With DFT (r2SCAN), we obtain for tetragonal Mg-Rh-Cu compound MgRhCu2 (I4/mmm, #139) a density of states within about 0.2 eV of the Fermi level of 0.530 states/eV per atom, a mean Fermi velocity of 4.467 10⁵ m/s, a Drude plasma energy (mean over directions) of 5.017 eV, a Drude plasma energy (in the basal plane) of 4.834 eV, a Drude plasma energy (along c) of 5.364 eV and a resistivity times mean free path, ρλ (mean over directions) of 10.42 10⁻¹⁶ Ω m².
With MS1, we obtain for orthorhombic Sr2MnO3 (strontium manganese oxide) (Immm, #71) (under uniaxial strain of +1% in the [010] direction, other dimensions fixed) a density of states within about 0.2 eV of the Fermi level of 0.127 states/eV per atom, a spin polarisation near the Fermi level of 11.35 % and a largest spin moment on one atom of 3.218 μB.
Calculations on LiCu6Ge (P-6m2) with DFT (r2SCAN) yield a density of states within about 0.2 eV of the Fermi level of 0.263 states/eV per atom.
With AM05, we obtain for ReAg8 (I4/mmm) (on the lattice of RePt8) a density of states within about 0.2 eV of the Fermi level of 0.612 states/eV per atom, a spin polarisation near the Fermi level of -10.18 % and a largest spin moment on one atom of 1.108 μB.
With rVV10, we obtain for RhPdZnAl (P4mm) (-1.5% uniaxial strain along [110]) (remark: doubtful: this method may have relaxed the cell to another structure than the given one) a density of states within about 0.2 eV of the Fermi level of 0.354 states/eV per atom, a mean Fermi velocity of 5.842 10⁵ m/s, an energy relative to the unstrained cell of 1.138 meV/atom and a uniaxial stress, positive in tension of -0.172 GPa.
With HSEsol, we obtain for cubic Co2GaGe (cobalt gallium germanide) (Fm-3m, #225) a density of states within about 0.2 eV of the Fermi level of 0.247 states/eV per atom, a spin polarisation near the Fermi level of 3.00 %, a shear modulus (Hill average) of 61.26 GPa, a Young's modulus (Hill average) of 164.8 GPa, an elastic constant C11 of 278.0 GPa and an elastic constant C12 of 127.2 GPa.
With r²SCAN+SOC, we obtain for L10 MnPd (P4/mmm, #123) (remark: not the ground state) a density of states within about 0.2 eV of the Fermi level of 0.332 states/eV per atom, a largest spin moment on one atom of 4.151 μB and a largest orbital moment on one atom, in size of 0.027 μB. As measured, MnPd (CuAuI type, P4/mmm) has an ordered moment of 4.4 μB (for Mn, 298 K, neutron diffraction).
Calculations on orthorhombic GePt3Si2 (C222, #21) with OFR2 (remark: doubtful) yield a density of states within about 0.2 eV of the Fermi level of 0.405 states/eV per atom.
With HISS, we obtain for hexagonal GeMn3 a density of states within about 0.2 eV of the Fermi level of 0.429 states/eV per atom, a spin polarisation near the Fermi level of -57.55 % and a largest spin moment on one atom of 4.433 μB. Experimentally, it has an ordered moment of 2.2 μB (hexagonal, breathing kagome, for Mn, 10 K, polarized neutron diffraction).
Calculations on orthorhombic Sr2IrPdN2 (strontium iridium palladium nitride) (Pmmm, #47) with hybrid DFT (HSE06) yield a density of states within about 0.2 eV of the Fermi level of 0.309 states/eV per atom.
With r²SCAN+SOC, we obtain for orthorhombic Ca-La-Al compound CaLa2Al2 (Cmmm, #65) a density of states within about 0.2 eV of the Fermi level of 1.218 states/eV per atom.
With SCAN+rVV10, we obtain for PtNiTe4 (C2/m) a density of states within about 0.2 eV of the Fermi level of 0.482 states/eV per atom.
Calculations on α-FeSi2 (+1% strain applied along the [001] axis) with vdW-DF3-opt1 yield a density of states within about 0.2 eV of the Fermi level of 0.407 states/eV per atom, a mean Fermi velocity of 2.435 10⁵ m/s, an energy relative to the unstrained cell of 1.595 meV/atom and a uniaxial stress, positive in tension of 4.138 GPa.
With r²SCAN+SOC, we obtain for trigonal CGe4Si3 (P3m1, #156) a density of states within about 0.2 eV of the Fermi level of 0.065 states/eV per atom.
Calculations on NbRu (Cmmm) with r²SCAN+SOC yield a density of states within about 0.2 eV of the Fermi level of 0.971 states/eV per atom and a mean Fermi velocity of 4.260 10⁵ m/s.
Calculations on orthorhombic Ca-Al compound CaAl (Cmcm, #63) with DFT (r2SCAN) (remark: doubtful: it relaxed to a cell whose proportions differ from the given one's by over 8%) yield a density of states within about 0.2 eV of the Fermi level of 0.493 states/eV per atom and a mean Fermi velocity of 5.783 10⁵ m/s.
Calculations on BaPdAlGa (R3m) with DFT (PBEsol) yield a density of states within about 0.2 eV of the Fermi level of 0.755 states/eV per atom and a mean Fermi velocity of 3.767 10⁵ m/s.
With DFT (PBEsol), we obtain for Cu2TeS (Cmc21) a density of states within about 0.2 eV of the Fermi level of 0.246 states/eV per atom, a shear modulus (Hill average) of 14.79 GPa, a Young's modulus (Hill average) of 40.93 GPa, a Poisson's ratio (Hill average) of 0.384, a longitudinal speed of sound in a polycrystal of 3.603 km/s and a transverse speed of sound in a polycrystal of 1.564 km/s.
With hybrid DFT (HSE06), we obtain for Nb2W5 (R-3m) (+1% biaxial strain in the (0001) plane) a density of states within about 0.2 eV of the Fermi level of 0.350 states/eV per atom and an energy relative to the unstrained cell of 3.666 meV/atom.
With DFT (PBEsol), we obtain for trigonal AlAs3BIn (P3m1, #156) a density of states within about 0.2 eV of the Fermi level of 0.055 states/eV per atom, a shear modulus (Hill average) of 36.25 GPa, a Young's modulus (Hill average) of 93.34 GPa, an elastic constant C11 of 112.3 GPa, an elastic constant C12 of 46.30 GPa and an elastic constant C13 of 43.13 GPa.
Calculations on rhombohedral Ti-Mo compound TiMo6 (R-3m, #166) (using the VMo6 cell parameters) with hybrid DFT (HSE06) yield a density of states within about 0.2 eV of the Fermi level of 0.419 states/eV per atom.
Calculations on CuInPd (P21/m) with optB86b-vdW yield a density of states within about 0.2 eV of the Fermi level of 0.271 states/eV per atom.
Calculations on rhombohedral Ni4SeTe3 (R3m, #160) with DFT-LDA yield a density of states within about 0.2 eV of the Fermi level of 0.911 states/eV per atom.
Calculations on trigonal B2GaNSb2 (P3m1, #156) with hybrid DFT (HSE06) yield a density of states within about 0.2 eV of the Fermi level of 0.060 states/eV per atom.